Computed values

- Si<sub>4</sub>Ge<sub>3</sub>C (space group P-43m, no. 215): PET-MAD-S 1.6 (machine-learned potential) V/N 18.0 Å³ per atom
- Pb2ZrHfO6 (space group I4mm): SevenNet-l3i5 (machine-learned potential) lowest optical phonon frequency at Γ (imaginary shown as negative) -50.42 cm^-1
- silver(I) carbonate (space group P2<sub>1</sub>/m, no. 11), sheared by +3.6% between the [100] and [010] axes: PBE+D3 strain energy 0.402 meV atom⁻¹, τ 0.271 GPa
- InGaAlN<sub>3</sub> (space group P3m1, no. 156): GGA-PBE computed E<sub>g</sub>^dir 0.784 eV
- WC-type chromium monocarbide (space group P-6m2, no. 187): MACE-MPA-0 (machine-learned potential) (remark: without LO-TO splitting) highest Γ-point phonon frequency 411 cm^-1
- Au<sub>3</sub>Pd<sub>4</sub>Sn<sub>2</sub> (space group P-3m1, no. 164): PET-OMat-S (machine-learned potential) (remark: without LO-TO splitting) highest Γ-point phonon frequency 171 cm^-1
- Sb<sub>2</sub>GaAs<sub>3</sub> (space group I-4m2, no. 119): MACE-MPA-0 (machine-learned potential) lowest optical phonon frequency at Γ (imaginary shown as negative) -34.20 cm^-1
- SnGeSi<sub>6</sub> (space group Amm2, no. 38), -1.6% uniaxial strain parallel to [010]: GFN1-xTB (tight binding) V/N 23.2 Å³ per atom
- Y<sub>3</sub>Sc<sub>2</sub>AlN<sub>6</sub> (space group P2/m, no. 10): PET-OMat-S (machine-learned potential) Voigt–Reuss–Hill shear modulus 105.9 GPa, polycrystalline Young's modulus (Hill) 260.7 GPa, ν (Hill average) 0.231, polycrystalline P-wave velocity 7.772 km/s, speed of sound (shear waves, polycrystal) 4.599 km/s, Debye temperature from elastic wave velocities 646.3 K
- CuAu-ordered copper indium sulfide (space group P-4m2, no. 115), at 2 GPa: GGA-PBEsol bulk modulus B 86 GPa; vs lab value: CuInS2 (chalcopyrite, I-42d) at ambient pressure: bulk modulus = 71.1 GPa
- CaMgSn<sub>2</sub> (space group P4/mmm, no. 123): GGA-PBEsol (remark: doubtful) mean Fermi velocity ⟨v<sub>F</sub>⟩ 7.046 10⁵ m/s
- PbSi<sub>3</sub>O<sub>8</sub> (space group Immm, no. 71): GGA-PBEsol formation energy per atom -2.08 eV atom⁻¹
- ScBi<sub>2</sub>FeO<sub>6</sub> (space group R3, no. 146): SevenNet-0 (machine-learned potential) V/N 13.4 Å³ per atom
- hafnium germanate (space group P-4m2, no. 115): GGA-PBEsol (remark: doubtful) direction-averaged optical dielectric constant 5.787, directionally averaged long-wavelength refractive index 2.406
- GaAl2P3 (space group I-4m2), -2% biaxial strain in the (100) plane: LDA conduction-band effective mass 0.33 mₑ
- lithium nitride (space group P6/mmm, no. 191), -0.5% isotropic strain within the (0001) plane: GGA-PBEsol (remark: doubtful) static dielectric constant ε<sub>0</sub> 10.8; vs lab value: unstrained Li3N (P6/mmm): static permittivity = 6 (along c, infrared reflectivity)